{"formula": "tetragonal Lu6CoRhNi4", "sg": "I4/mmm, #139", "xc": "DFT-PBEsol", "net magnetic moment μ [Bohr magnetons per atom]": 0.03}
{"formula": "AlB2-type magnesium diboride", "xc": "PET-OMat-S (machine-learned potential)", "E_form [eV atom⁻¹]": -0.12, "experimental value": "formation enthalpy -55.66 kJ/mol (calorimetry)"}
{"formula": "monoclinic BiVO4 (bismuth vanadium tetraoxide)", "sg": "C2, #5", "xc": "hybrid DFT (HSE06)", "average volume per atom [Å3/atom]": 16.6, "experimental value": "BiVO4 (Pbcn): volume 13.44 Å³/atom (diffraction)"}
{"formula": "tetragonal Au2NiIn", "sg": "I-4m2, #119", "xc": "BLYP", "remark": "doubtful: it includes the strain energy of another functional's geometry", "E_form [eV atom⁻¹]": 0.06}
{"formula": "hexagonal HfReSi", "sg": "P-62m, #189", "case": "on the lattice of TaReSi", "xc": "DFT-PBEsol", "phonon contribution to the basal-plane electrical resistivity at 300 K [uOhm cm]": 71.31, "e-ph resistivity at 300 K (I ∥ c) [uOhm cm]": 20.00, "total EPC strength λ": 0.187, "electronic mean free path at T = 300 K [nm]": 9.428}
{"formula": "cubic TiNbZn4", "sg": "F-43m, #216", "xc": "DFT-PBEsol", "min. optical phonon freq. at Γ (imag. as negative) [cm-1]": 88.82}
{"formula": "hexagonal Ti2InC", "sg": "P63/mmc, #194", "case": "-0.75% uniaxial strain along [0001]", "xc": "DFT-PBEsol", "average volume per atom [Å3/atom]": 14.6}
{"formula": "cubic NbMnRuIr", "sg": "F-43m, #216", "xc": "DFT-PBEsol", "DOS within ~0.2 eV of E_F [states/eV per atom]": 0.400, "avg. Fermi velocity v_F [10⁵ m/s]": 4.171, "spin polarization around the Fermi energy [%]": 30.48, "Hill-averaged shear modulus G_H [GPa]": 95.14, "isotropic Young's modulus in the Voigt–Reuss–Hill (VRH) scheme [GPa]": 252.8, "elastic stiffness constant C11 [GPa]": 323.4}
{"formula": "scheelite-type strontium molybdate(VI)", "case": "+1.5% biaxial strain in the (001) plane", "xc": "hybrid DFT (HSE06)", "calculated minimum vertical band gap [eV]": 5.243}
{"formula": "monoclinic InAl3Ga2N6", "sg": "Cm, #8", "xc": "r2SCAN+D3(BJ)", "largest normal-mode wavenumber at the simulation cell's Brillouin-zone center [cm-1]": 767.3, "excess enthalpy over a mechanical mixture of P31m InGa5N6 and P31m InAl5N6 [meV per atom]": -8.062}
{"formula": "orthorhombic GaAlIn2PAs3", "sg": "Pmm2, #25", "xc": "DFT (r2SCAN)", "remark": "without LO-TO splitting", "top zone-centre optical mode [cm-1]": 348}
{"formula": "AgCu2VSe4", "sg": "P-42m", "xc": "BLYP", "E_form [eV atom⁻¹]": -0.46}
{"formula": "B2 CoFe", "case": "-1% biaxial strain in the (111) plane", "xc": "DFT-PBEsol", "min. optical phonon freq. at Γ (imag. as negative) [cm-1]": 250.6}
{"formula": "rhombohedral TlKF2", "sg": "R-3m, #166", "xc": "CAM-B3LYP", "calculated minimum vertical band gap [eV]": 7.691}
{"formula": "tetragonal YScAg2", "sg": "P4/mmm, #123", "xc": "hybrid DFT (HSE06)", "DOS within ~0.2 eV of E_F [states/eV per atom]": 0.577, "avg. Fermi velocity v_F [10⁵ m/s]": 5.766}
{"formula": "rutile tin(IV) oxide", "case": "+0.8% uniaxial strain along [110]", "xc": "DFT (r2SCAN)", "strain energy [meV per atom]": 0.862, "longitudinal stress in uniaxial tension (+) or compression (−) [GPa]": 2.829}
{"formula": "orthorhombic Ca4NPTe", "sg": "Cmcm, #63", "xc": "DFT (r2SCAN)", "ρ [g/cm3]": 3.270, "mean NN distance [Å]": 2.582, "lattice constant a [Å]": 6.624, "lattice parameter b [Å]": 15.37, "unit cell dimension c [Å]": 6.640, "average of the 9 shortest interatomic distances from the P site [Å]": 3.212}
{"formula": "tetragonal TaRu2Pt", "sg": "I-4m2, #119", "xc": "MACE-MPA-0 (machine-learned potential)", "remark": "without LO-TO splitting", "top zone-centre optical mode [cm-1]": 185}
{"formula": "Ba3CaSi8", "sg": "R32", "xc": "MACE-MPA-0 (machine-learned potential)", "Hill-averaged shear modulus G_H [GPa]": 21.10, "isotropic Young's modulus in the Voigt–Reuss–Hill (VRH) scheme [GPa]": 56.65, "largest normal-mode wavenumber at the simulation cell's Brillouin-zone center [cm-1]": 336.1, "excess enthalpy over a mechanical mixture of P4332 BaSi2 and P4332 CaSi2 [meV per atom]": 3.164, "ν_VRH": 0.343, "polycrystalline longitudinal sound velocity [km s⁻¹]": 4.794}
{"formula": "VRu2", "sg": "Immm", "case": "-1.6% biaxial strain in the (100) plane", "xc": "DFT-PBEsol", "average volume per atom [Å3/atom]": 13.1}
{"formula": "K2ScSbTe3S", "sg": "Pm", "case": "+2.4% uniaxial strain along [001], other dimensions held", "xc": "DFT-PBEsol", "static dielectric constant κ": 22.3}
{"formula": "monoclinic Sn2Ge2S2TeSe", "sg": "Pm, #6", "xc": "rev-vdW-DF2", "calculated band gap E_g [eV]": 0.64}
{"formula": "orthorhombic Ca3ZnO4", "sg": "Cmmm, #65", "case": "-0.8% uniaxial strain along [001]", "xc": "DFT (r2SCAN)", "min. optical phonon freq. at Γ (imag. as negative) [cm-1]": -53.33, "average high-frequency dielectric constant": 3.866, "long-wavelength refractive index n_∞ averaged over polarisation directions": 1.966}
{"formula": "GaAl2N3", "sg": "Immm", "case": "at 4 GPa", "xc": "DFT (LDA)", "calculated band gap E_g [eV]": 2.72, "experimental value": "GaAl2N3 (alloy, P63mc): band gap 4.87 eV (film, optical transmittance and reflectance)"}
{"formula": "VMo2", "sg": "C2/m", "xc": "DFT (r2SCAN)", "min. optical phonon freq. at Γ (imag. as negative) [cm-1]": 187.2}
{"formula": "cubic CdZn3O4", "sg": "P-43m, #215", "case": "on the lattice of MgZn3O4", "xc": "hybrid DFT (HSE06)", "calculated minimum vertical band gap [eV]": 2.018, "experimental value": "CdZn3O4 (alloy, P63mc): band gap 2.46 eV (film, near-band-edge luminescence)"}
{"formula": "ScSbNi2O6", "sg": "R3", "xc": "DFT (r2SCAN)", "remark": "not the ground state", "largest on-site spin moment [μ_B]": 1.677, "experimental value": "ordered moment 1.72 μB (for Ni, 4 K, neutron powder diffraction)"}
{"formula": "L12 TiPd3", "case": "-1% biaxial strain in the (001) plane", "xc": "r2SCAN-L", "average volume per atom [Å3/atom]": 14.9, "experimental value": "unstrained TiPd3 (Pm-3m): volume 13.94 Å³/atom (diffraction)"}
{"formula": "NbTe2", "sg": "P63/mmc", "xc": "HSE06+D3(BJ)", "remark": "without LO-TO splitting", "top zone-centre optical mode [cm-1]": 292, "experimental value": "NbTe2 (monoclinic distorted 1T, C2/m): highest zone-centre phonon 254.1 cm⁻¹ (Raman spectroscopy)"}
{"formula": "orthorhombic BAl4As4Sb", "sg": "Imm2, #44", "xc": "DFT (r2SCAN)", "B_0 [GPa]": 77}
{"formula": "rhombohedral NaBiHf2O6", "sg": "R3, #146", "case": "+2% uniaxial strain along [11-20]", "xc": "DFT (r2SCAN)", "static dielectric constant κ": 33.1}
{"formula": "trigonal Ga3PBi2", "sg": "P3m1, #156", "xc": "DFT-PBEsol", "calculated band gap E_g [eV]": 0.00}